Computed values

CuAu-ordered GaAlAs2, -1% (001) biaxial strain | rSCAN | volume: 22.6 Å³ per atom
trigonal Sr-Mg-Cu-Bi compound SrMgCuBi2 in P3m1 | DFT (PBEsol) | volume: 28.6 Å³ per atom
layered LiCoO2 in R-3m, -1.5% biaxial strain in the (11-20) plane | GLLB-SC (remark: doubtful) | hole mass (harmonic mean over directions): 3.722 m_e
rhombohedral ruthenium cobalt silicide (RuCo3Si4) in R3, +2% (0001) biaxial strain | DFT (PBE) | lattice constant a: 6.510 Å | lattice constant c: 7.749 Å | density: 6.835 g/cm³ | mean distance to the nearest neighbour: 2.325 Å | shortest distance from Co to its first shell of neighbours: 2.300 Å | longest distance from Co to its first shell of neighbours: 2.839 Å
monoclinic GePdNi2Si4 in Pm | PET-OMat-S (machine-learned potential) | volume: 15.0 Å³ per atom
monoclinic titanium palladium nickel silicide (TiPdNi2Si4) in Pm | PET-OMat-S (machine-learned potential) | energy of formation: -0.39 eV per atom
Ga3AlO6 in Cm, +1.5% uniaxial strain along [001] | HSE06@PBE | computed smallest direct gap: 4.274 eV [experiment: Al0.5Ga1.5O3 (alloy, monoclinic beta, C2/m): band gap 5.15 eV (film, XPS energy loss onset)]
Sr2TiRuO6 in I4/m | DFT (PBE) | volume: 12.3 Å³ per atom
rhombohedral In2Ga2Sb3P in R3m, +4.5% [11-20] uniaxial strain, lateral dimensions fixed | DFT (PBE) | uniaxial stress, positive in tension: 2.958 GPa
rhombohedral TiNb3C2N2 in R3m | PET-OMat-S (machine-learned potential) | volume: 11.0 Å³ per atom
tetragonal strontium bismuth tantalum oxide (Sr2BiTaO6) in P4/mmm | revPBE | density of states within about 0.2 eV of the Fermi level: 0.094 states/eV per atom
trigonal Cd8S4Se3Te in P3m1 | B3LYP | computed smallest direct gap: 1.054 eV